First-principles data

Formula & Space group & System & Functional & Volume per atom [Å^3/atom] & measured \\
\hline
β-TeO$_3$ & - & biaxial ε$_∥$ = +1.2%, (0001) plane & PET-OMat-S (machine-learned potential) & 12.4 & unstrained TeO3 (R-3c): volume 11.35 Å³/atom (diffraction) \\
beta-SeO2 & Pmc21 & -0.8% biaxial strain in the (001) plane & PET-OMat-S+D3(BJ) (machine-learned potential) & 14.5 & unstrained SeO2 (P42/mbc): volume 14.75 Å³/atom (286 K, diffraction) \\